DFT results

In the lab, SiC (phase not stated) shows a formation enthalpy of -0.338 eV/atom (298 K). DFT-LDA gives SiC (Iba2) an E_f of 0.43 eV/atom. As measured, SbO2 (Pna21) has a band gap of 3.26 eV (powder, UV-vis absorption at room temperature). rev-vdW-DF2 gives beta-SbO2 (C2/c) a calculated minimum direct band gap of 2.366 eV. GGA-PBEsol gives the (100) surface of TiVO4 (P-421m) (4.6 Å film) an electron work function of 5.16 eV. SevenNet-0 (machine-learned potential) predicts that AlLi7Ca4 (P2/m) has a Voigt–Reuss–Hill shear modulus of 9.03 GPa, a VRH Young's modulus of 23.65 GPa, a maximum zone-centre phonon frequency ω_max of the modelled cell of 284.7 1/cm, an alloy formation enthalpy from the Fd-3m parent compounds CaAl2 and CaLi2 of -11.07 meV per atom, a Voigt-Reuss-Hill Poisson ratio ν_VRH of 0.309 and a longitudinal acoustic velocity (polycrystalline average) of 5.151 km/s. PET-MAD-S 1.6 (machine-learned potential) gives the (0001) face of Ni3S2 (R32) (7.0 Å film) a surface energy γ of 1.33 J/m^2. GGA-PBEsol predicts that the neutral point defect Va_Al (site 2 of 4) in Al4MoTi (Amm2) (under -1% of biaxial strain in the (010) plane (on the ordered crystal's own axes), 36-atom cell) has a density of states within about 0.4 eV of the Fermi energy of 0.614 states/eV per atom. vdW-DF-C09 gives Sb4S3Te3 (Cm) (remark: doubtful: it includes the strain energy of another functional's geometry) an E_f of -0.28 eV/atom. PET-OMat-S (machine-learned potential) predicts that the (001) face of GeSi2 (C2/c) (9.7 Å film, hydrogen-capped) has a surface energy referenced to the bulk and molecular H2 of 0.104 J/m^2. DFT-LDA gives NiCoSi4 (R-3m) a density of states within about 0.4 eV of the Fermi energy of 0.210 states/eV per atom. SCAN gives the (010) face of Sn2GeSiO8 (Cmm2) (9.6 Å film) an electron affinity of 6.37 eV. GGA-PBE gives AlGaNP (Pmm2) (remark: doubtful) a density of states within about 0.4 eV of the Fermi energy of 0.045 states/eV per atom. PBE+D3(BJ) predicts that the (11-20) face of ZnCd2S3 (P3m1) (8.1 Å film) (remark: doubtful: it includes the strain energy of another functional's geometry) has a surface energy γ of 0.52 J/m^2. PBE+D3(BJ) gives a nanosheet of In2SeS (R3m) (2 layers) a cleavage energy of 0.31 J/m^2. PW91 predicts that the neutral point defect Mg_Cd in CdMgTe2 (R3m) (28-atom cell, from the pure elements) (remark: doubtful: it includes the strain energy of another functional's geometry) has an E_f of -1.04 eV. HSE06@PBE gives the (11-20) surface of GaAl2PAs2 (P3m1) (5.9 Å film) a calculated VBM–CBM gap of 0.95 eV. GGA-PBE predicts that the (11-20) face of SnPbSSe (R3m) (6.3 Å film) has an ionization potential of 4.20 eV.